Computed values

compound & space group & system & functional & remark & result & experiment \\
\hline
Ge2PbC3 & - & point defect In_Ge (4-fold site) in a sheet, under +1.2% of biaxial strain in its plane, 25% In & MS2 & - & DOS within ~0.4 eV of EF 0.238 states/eV per atom & - \\
TiNiSi2 & - & (100) film, about 8 Å thick (on the ordered crystal's own axes), with Hf for the outermost Ti & r2SCAN meta-GGA & - & DOS within ~0.2 eV of EF 0.340 states/eV per atom & - \\
W2MoGeSi5 & Cm, No. 8 & neutral point defect Si_W (next to 1 Ge and 9 Si), 27-atom cell & DFT (PBEsol) & - & DOS within ~0.4 eV of EF 0.263 states/eV per atom & - \\
CuAu-ordered Ga2AsP & P-4m2, No. 115 & - & PBEsol+D3 & - & Debye temperature from elastic constants 370.2 K & - \\
WIrO4 (010) & Cmmm, No. 65 & 6.7 Å film & SevenNet-l3i5 (machine-learned potential) & - & surface formation energy 0.87 J/m² & - \\
InGaZnO4 & R3m, No. 160 & neutral point defect In_Ga, 28-atom cell & HSE06@PBE & - & calculated width of the largest electronic gap close to EF 2.789 eV; calculated energy separation between the highest filled and lowest empty states 2.789 eV & undoped InGaZnO4 (R-3m): band gap 3.27 eV (powder, optical gap) \\
MgCdSe2 (11-20) & P3m1, No. 156 & 4.3 Å film & DFT-LDA & - & ionization energy 6.35 eV & - \\
Ba2Se3S & Pc, No. 7 & - & r2SCAN meta-GGA & doubtful & static dielectric constant κ 10.5 & - \\
rock-salt MgSe & Fm-3m, No. 225 & - & DFT (PBE) & - & unit-cell parameter a 5.509 Å & a = 5.451 Å (NaCl type) \\
InAlBi2 (010) & Amm2, No. 38 & 6.0 Å film & DFT (PBEsol) & - & mean distance to the closest neighbouring atom 2.890 Å; height difference between the highest and lowest nuclei in the film 3.933 Å; separation of the closest pair of atoms 2.825 Å & - \\
PdNi5Al6 & C2/m, No. 12 & - & DFT (PBEsol) & - & separation of the closest pair of atoms 2.471 Å & - \\
GeSi2 & P3m1, No. 156 & point defect As_Si (next to 3 Ge and 1 Si), 1 in 16 & DFT (PBEsol) & doubtful & net spin magnetisation per cell 0.435 Bohr magnetons; maximum site-projected spin moment 0.021 Bohr magnetons & - \\
BaSrHf2O6 & Cmcm, No. 63 & - & DFT (PBE) & - & me* 0.55 m₀ & - \\
ScZn2 (001) & I4_1/amd, No. 141 & 11.8 Å film & PET-OMat-S (machine-learned potential) & - & surface formation energy 0.85 J/m² & - \\
Hf3SiO8 (010) & Cmmm, No. 65 & 9.9 Å film & BLYP & - & calculated minimum vertical band gap 2.001 eV & - \\
Mg3Sb2 & P-3m1, No. 164 & neutral point defect v_Sb, under -1.5% of biaxial strain in the (0001) plane, 45-atom cell, Mg-rich & DFT-LDA & doubtful: it includes the strain energy of another functional's geometry & formation enthalpy 1.10 eV & - \\
Bi6TeS5Se3 & - & sheet & HSE06 hybrid DFT & - & ionization energy 6.49 eV & - \\
H4NiPdS2O10 & P-1, No. 2 & - & DFT (PBE) & - & formation enthalpy -1.06 eV per atom & - \\
L11 NiCu (11-20) & R-3m, No. 166 & 6.2 Å film & DFT-LDA & - & work function φ 4.87 eV & - \\
BaTlSiH (11-20) & P3m1, No. 156 & 11.3 Å film & DFT (PBEsol) & - & ionization energy 3.76 eV & - \\
zinc-blende GaAs & - & point defect Sn_Ga, 1 in 16 & DFT (PBE) & - & unit-cell parameter a 5.816 Å; avg. dopant–NN distance (4 neighbors) 2.670 Å; ΔV_atom/V_atom 2.535 % & - \\
HfZr3O8 & I-42m & neutral Zr vacancy (site 1 of 2), 24-atom cell & DFT (PBE) & - & calculated width of the largest electronic gap close to EF 3.853 eV; calculated energy separation between the highest filled and lowest empty states 0.000 eV & - \\
SnCdSeTe & R3m, No. 160 & neutral point defect Sn_Te, 28-atom cell & DFT (PBE) & - & mean radial displacement of the defect's first coordination shell (positive outward) -0.054 Å; greatest distance moved by any host atom 0.350 Å & - \\
Co4Cu & Immm & (001) surface, 12.2 Å film & r2SCAN meta-GGA & doubtful: it includes the strain energy of another functional's geometry & surface formation energy 2.70 J/m² & - \\